Task: estimate the r²SCAN result for the Ga15RhGe4Sb8Te4(010) surface (Cm).
Answer: surface energy per unit area 0.59 J m⁻²

Q: What does r²SCAN give for CaBa2C6O6N6 (R-3)?
A: The crystallographic density Dx is 3.63 g/cm^3, the ΔE vs. competing phases is -16 meV per atom and the crystal binding energy relative to isolated atoms is 6.03 eV/atom.

Task: estimate the r²SCAN+rVV10 result for beryllium cadmium tin arsenide (BeCdSn2As4) (I-4).
Answer: shear modulus G 34 GPa and Young's modulus 87 GPa

Measurements on La4Mg7Ge6 (C2/m) find a volume of 23.76 Å³/atom (296 K, diffraction).
Task: estimate the r²SCAN result for La4Mg7Ge6 (C2/m).
Answer: mean atomic volume 23.9 Å3/atom

Q: What does derived from HSE06, and from the study of self-trapping (r²SCAN, with the carrier's self-interaction removed), with any spin-orbit correction give for bismuth vanadium oxide (Bi24V2O41) (P222)?
A: The computed band gap (including any spin-orbit correction) minus the self-trapped hole level depth is 1.17 eV.

Task: estimate the r²SCAN result for the (100) surface plane of cobalt aluminum boride (Co21Al2B6) (Fm-3m).
Answer: surface energy per unit area 2.55 J m⁻²

Q: What does r²SCAN+rVV10 give for cobalt tin fluoride (CoSnF6) (R-3)?
A: The shear modulus G is 29 GPa and the Young's modulus is 68 GPa.

Q: What does r²SCAN+U give for ZnNiGeO4 (P4122)?
A: The site magnetic moment (max.) is 1.70 μ_B.

Q: What does r²SCAN give for intermetallic LaMg2Pd (Cmcm)?
A: The shear modulus G is 25 GPa and the Young's modulus is 66 GPa.

Q: What does r²SCAN give for the (114) surface of Ta2Cu (I4/mmm)?
A: The surface energy per unit area is 2.51 J m⁻².

Task: estimate the r²SCAN result for GaCdPS (R3m).
Answer: formation energy -0.63 eV/atom

Task: estimate the r²SCAN result for intermetallic Fe13Sn3 (Pm-3m).
Answer: formation energy 0.07 eV/atom

Task: estimate the r²SCAN+rVV10 result for the HgAg2SiTe4(100) surface (I-4).
Answer: surface energy per unit area 0.42 J m⁻²

Experimentally, LaCl3 (P63/m) has a density of 3.82 g/cm³ and a cohesive energy of 4.84 eV per atom (heats of formation).
Task: estimate the r²SCAN result for hexagonal LaCl3.
Answer: crystallographic density Dx 3.77 g/cm^3 and crystal binding energy relative to isolated atoms 4.75 eV/atom

Q: What does r²SCAN give for the intermetallic La5Pt4(101) surface (C2/m)?
A: The work function Φ is 3.01 eV.

Q: What does HSE give for Rb4OI2 (I4/mmm)?
A: The computed Eg^dir is 2.02 eV.

Task: estimate the r²SCANh result for copper scandium indium oxide (Cu18Sc17InO36) (P-3m1).
Answer: computed E_gap 3.38 eV

Q: What does r²SCAN+rVV10 give for In3Te2Se2 (C2/m)?
A: The elongation of the equilibrium crystal shape is 1.22, the Wulff shape flatness is 1.16, the fraction of the Wulff shape covered by the predominant {hkl} family is 29 %, the area-weighted mean surface energy from the Wulff construction is 0.363 J m⁻², the E_form (5 nm NP) is -0.430 eV/atom and the equilibrium morphology sphericity is 0.90.

Task: estimate the r²SCAN result for the intermetallic Ni3RhGa4(01-12) surface (R3) (nonmagnetic calculation).
Answer: surface energy per unit area 1.63 J m⁻²

Q: What does r²SCAN give for titanium cobalt germanide (TiCoGe) (P-62m)?
A: The site magnetic moment (max.) is 1.17 μ_B, the μ0M is 0.00 T, the spin polarization ratio at the Fermi energy (absolute value) is 0.00 % and the magnetic energy difference ΔE = E_other − EFM (lowest-energy other order) is -81 meV per magnetic atom.

Task: estimate the r²SCAN, from the Fermi surface result for intermetallic Hf3Co8Cu (R3m).
Answer: average Drude plasma frequency 2.82 eV

Q: What does r²SCAN give for the H interstitial in intermetallic CaPdPb (Pnma)?
A: The binding energy for single-H insertion is 0.17 eV, the excess volume of the cell with one added H atom over the pristine cell is 2.6 Å³ and the ΔM_tot of the cell on adding one H atom is 0.00 μ_B.

Q: What does r²SCAN give for the (120) surface of BaSr3Ti4O12 (Pmm2)?
A: The surface energy per unit area is 1.15 J m⁻².

Q: What does r²SCAN give for intermetallic CuCdIn (Fmmm)?
A: The net magnetic moment μ is 0.00 μB/atom.